According to HSE06, Na on the Mg site (NaMg) (site 1 of 2) in CsMgH3 (R-3m) (16.7% Na) has a computed widest gap near the Fermi level of 3.342 eV, a computed gap between filled and empty levels of 0.000 eV, a net spin moment of the cell of 1 μB and a largest spin moment on one atom of 0.091 μB. According to HSE06, As substituting for Te in CsNaHgTe2 (C2/m) (1 in 12) has a computed widest gap near the Fermi level of 1.155 eV, a computed gap between filled and empty levels of 1.155 eV, a net spin moment of the cell of 1 μB and a largest spin moment on one atom of 0.436 μB. According to r2SCAN+D3(BJ), a neutral vacancy on the Hg sublattice (VHg) in Rb2PdHg2Cl8 (C2/m) (26-atom cell) has a computed widest gap near the Fermi level of 0.972 eV and a computed gap between filled and empty levels of 0.972 eV. According to HSE06, Ga4Al3P2As5 (Cm) has a computed widest gap near the Fermi level of 2.088 eV and a computed gap between filled and empty levels of 2.088 eV. According to r2SCAN+rVV10, a neutral vacancy on the Al sublattice (VAl) (site 1 of 2) in InGaAl2N4 (P-42c) (32-atom cell) has a computed widest gap near the Fermi level of 0.582 eV and a computed gap between filled and empty levels of 0.391 eV. At the mBEEF level, a neutral Cl self-interstitial (Cl_i) in KLiPdCl6 (P312) (27-atom cell) shows a computed widest gap near the Fermi level of 1.266 eV and a computed gap between filled and empty levels of 0.041 eV. At the HSE06 level, Ge on the Ga site (GeGa) in GaAl3P2As2 (Cmm2) (1 in 4) shows a computed widest gap near the Fermi level of 1.531 eV and a computed gap between filled and empty levels of 0.000 eV. At the HSE06+D3(BJ) level, La2GeBr2 (P-3m1) shows a computed widest gap near the Fermi level of 0.600 eV and a computed gap between filled and empty levels of 0.600 eV. According to DD-RSH-CAM, a neutral vacancy on the Ba sublattice (VBa) in Ba3ZnO4 (R-3c) (32-atom cell) (remark: doubtful) has a computed widest gap near the Fermi level of 2.748 eV. At the DD-RSH-CAM level, a neutral vacancy on the Ga sublattice (VGa) (site 2 of 4) in Ga4Al2P5As (P3m1) (36-atom cell) (remark: doubtful: the moment doesn't fit the electron count, so bands are partly filled on this k-mesh) shows a computed widest gap near the Fermi level of 0.857 eV, a computed gap between filled and empty levels of 0.000 eV, a net spin moment of the cell of 1.5 μB and a largest spin moment on one atom of 0.301 μB. At the HSE06 level, Ru on the Ta site (RuTa) (site 2 of 2) in Bi4Ta2O11 (P-1) (1 in 4) shows a computed widest gap near the Fermi level of 2.099 eV, a computed gap between filled and empty levels of 2.099 eV and a net spin moment of the cell of 3 μB. At the LDA level, a neutral vacancy on the Se sublattice (VSe) (site 3 of 6) in Rb2ZnP2Se6 (P-1) (44-atom cell) shows a computed widest gap near the Fermi level of 1.476 eV and a computed gap between filled and empty levels of 1.476 eV. According to DSH+SOC, Pb on the Si site (PbSi) (site 2 of 4) in RuSi4P4 (P1) (1 in 16) has a computed widest gap near the Fermi level of 2.041 eV and a computed gap between filled and empty levels of 2.041 eV. Experiment gives undoped RuSi4P4 (P1) an optical gap of 1.9 eV (at an unstated temperature, by diffuse reflectance). At the r2SCAN+rVV10 level, P on the Pb site (PPb) in tetragonal PTO (P4mm) (1 in 8) shows a computed widest gap near the Fermi level of 1.949 eV and a computed gap between filled and empty levels of 0.090 eV. According to LDA, Al5P2Sb3 (R3m) has a computed widest gap near the Fermi level of 0.259 eV and a computed gap between filled and empty levels of 0.259 eV. According to HSE06, C on the S site (CS) in Ag4TeO4S (P2_13) (1 in 4) has a computed widest gap near the Fermi level of 0.808 eV, a computed gap between filled and empty levels of 0.000 eV, a net spin moment of the cell of 2 μB and a largest spin moment on one atom of 0.284 μB. At the r2SCAN level, neutral O in an interstitial position (O_i) in Mg2AgF5 (Cmcm) (48-atom cell) shows a computed widest gap near the Fermi level of 1.819 eV and a computed gap between filled and empty levels of 0.675 eV. According to PBEsol, a neutral vacancy on the Sb sublattice (VSb) in Ra2MgSb2 (Ibam) (30-atom cell) has a computed widest gap near the Fermi level of 0.500 eV and a computed gap between filled and empty levels of 0.000 eV. According to HSE06, N on the O site (NO) (site 4 of 6) in magnesia (P3m1) (1 in 24) (remark: doubtful) has a computed widest gap near the Fermi level of 2.334 eV. When undoped MgO (Fm-3m) is measured, the band gap is 7.77 eV. According to SCAN, As on the P site (AsP) in a sheet of germanium phosphide (1 in 18) has a computed widest gap near the Fermi level of 1.495 eV and a computed gap between filled and empty levels of 1.495 eV. According to DD-PBE0, Ga on the Si site (GaSi) in Zn2SiO5 (Imm2) (1 in 4) has a computed widest gap near the Fermi level of 3.653 eV, a computed gap between filled and empty levels of 1.157 eV, a net spin moment of the cell of 1 μB and a largest spin moment on one atom of 0.404 μB. According to PBEsol, a neutral Y vacancy in YGaF6 (Fm-3m) (32-atom cell) has a computed widest gap near the Fermi level of 6.480 eV and a computed gap between filled and empty levels of 0.000 eV. According to r2SCAN0, Cs2PdH2 (Pnnm) has a computed widest gap near the Fermi level of 3.362 eV and a computed gap between filled and empty levels of 3.362 eV. At the HSE06 level, Eu on the Gd site (EuGd) in fergusonite gadolinium tantalate (C2/c) (1 in 4) (remark: doubtful) shows a computed widest gap near the Fermi level of 3.598 eV. According to HSE06, S on the Se site (SSe) (site 3 of 4) in Pb2SnSe3 (P2/m) (1 in 12) (remark: doubtful: the cells may differ in a second way, such as a distortion that only some of them made, so their differences needn't come from the stated change) has a computed widest gap near the Fermi level of 0.329 eV and a computed gap between filled and empty levels of 0.329 eV. Experimentally, Pb2SnSe3 (alloy, Fm-3m) has a band gap of 0.1 eV (film, doped, 2 K, infrared Landau-level magneto-spectroscopy). According to r2SCAN, Pb on the Al site (PbAl) (site 2 of 3) in Ga2Al3AsSb4 (P1) (1 in 12) has a computed widest gap near the Fermi level of 0.585 eV and a computed gap between filled and empty levels of 0.000 eV. According to HSE06, a neutral F vacancy in PdAg2F6 (P-31m) (27-atom cell) has a computed widest gap near the Fermi level of 1.690 eV, a computed gap between filled and empty levels of 1.690 eV, a net spin moment of the cell of 1 μB and a largest spin moment on one atom of 0.643 μB. At the r2SCANh level, Ga on the Ge site (GaGe) in Na2GeS3 (P2_1/c) (12.5% Ga) shows a computed widest gap near the Fermi level of 3.063 eV, a computed gap between filled and empty levels of 0.526 eV, a net spin moment of the cell of 1 μB and a largest spin moment on one atom of 0.452 μB. According to HISS, Lu2Si2O7 (P21/m) has a computed widest gap near the Fermi level of 7.831 eV and a computed gap between filled and empty levels of 7.831 eV. As measured, Lu2Si2O7 (C2/m) has an optical gap of 7.15 eV (10 K, exciton peak in synchrotron VUV luminescence excitation). According to HSE06, Mn substituting for Zn (site 1 of 2) in Cd2Zn3O5 (R-3m) (1 in 12) (remark: doubtful: the result may have an error that comes from the set-up or the analysis) has a computed widest gap near the Fermi level of 0.673 eV and a computed gap between filled and empty levels of 0.673 eV. When Cd0.4Zn0.6O (alloy, wurtzite, P63mc) is measured, the optical gap is 2.95 eV (direct, electrodeposited polycrystalline film, optical transmission). At the PBEsol level, KScTl2I6 (R3) shows a computed widest gap near the Fermi level of 2.167 eV and a computed gap between filled and empty levels of 2.167 eV. At the PBE0-1/3 level, KAuSe2 (P4/mbm) shows a computed widest gap near the Fermi level of 2.848 eV and a computed gap between filled and empty levels of 2.848 eV.